DFT results

SrHfF6 (strontium hafnium fluoride) (R-3m, no. 166) by PET-MAD-S 1.6+D3(BJ) (machine-learned potential) (remark: doubtful: the cell is unstable against strain in DFT) -> bulk modulus 66 GPa
Si (Ia-3, no. 206), at p = 4.5 GPa by MS0 -> volume per atom 17.5 Å³/atom; vs lab value: Si (Ia-3) at ambient pressure: volume = 18.26 Å³/atom (diffraction)
Mg8SeSTe6 (Pm) by HSE06 -> volume per atom 31.2 Å³/atom
Cs3ClBr2 (Immm, no. 71) by r2SCAN+D3(BJ) -> volume per atom 45.9 Å³/atom
Sn3GeS2Se6 (P3m1, no. 156), +1.2% uniaxial deformation along [1-100] by HSE12 -> calculated direct gap E_g,dir 1.269 eV
ZrGeO4 (Pmn21, no. 31) by PBEsol -> bulk modulus 216 GPa; vs lab value: ZrGeO4 (I41/a): bulk modulus = 238 GPa
Nb2CrCN2 (Immm, no. 71), biaxially strained by +1.5% in the (010) plane by PET-OMat-S (machine-learned potential) -> volume per atom 10.8 Å³/atom
MgZnTe2 (P3m1) by Hartree-Fock -> calculated energy band gap 8.15 eV
Zr2Hf2Se3S2Te3 (Pm, no. 6) by LDA -> density of states N(E) averaged over approximately E_F ± 0.4 eV 0.237 states/eV per atom
Ti6NiAs2 (P-62m) by PET-OMat-S (machine-learned potential) -> polycrystalline shear modulus in the Voigt-Reuss-Hill approximation 68.46 GPa, VRH-averaged elastic modulus E 175.5 GPa, elastic tensor component C11 229.8 GPa, elastic tensor component C12 95.64 GPa, elastic tensor component C13 93.66 GPa, elastic tensor component C33 188.7 GPa
Ba2InSn3 intermetallic (Cm, no. 8) by PBEsol -> lowest zone-center optical phonon frequency (negative if imaginary) 47.69 1/cm, electron-phonon coupling parameter 0.963, electron mean free path (EMFP) at room temperature 2.598 nm
Zr2N2O (I4/mmm, no. 139) by r²SCAN -> elastic tensor component C33 275.8 GPa, elastic tensor component C44 18.21 GPa, Poisson's ratio from the Hill-averaged bulk and shear moduli 0.382, v_L (polycrystal) 7.073 km s⁻¹, speed of sound (shear waves, polycrystal) 3.089 km s⁻¹, Θ_D (elastic) 397.6 K
HfNb2Mo intermetallic (P4/mmm, no. 123) by rMS-RPBEl -> volume per atom 18.1 Å³/atom
AlInTeS2 (Cm, no. 8) by r2SCAN+D3(BJ) -> highest zone-center phonon frequency of the computed cell 471.6 1/cm
delafossite AlCuO2 (R-3m, no. 166) by PBEsol -> volume per atom 9.9 Å³/atom; vs lab value: volume = 10.04 Å³/atom (diffraction)
half-Heusler RuTaSb, +2.4% uniaxial deformation along [001] by LDA (VWN) -> calculated energy band gap 0.53 eV